Experiment gives WP (Pnma) a volume of 14.39 Å³/atom (diffraction). DFT-PBE predicts that tungsten monophosphide (WP) (space group P-6m2) has a cell volume per atom of 15 Å3/atom.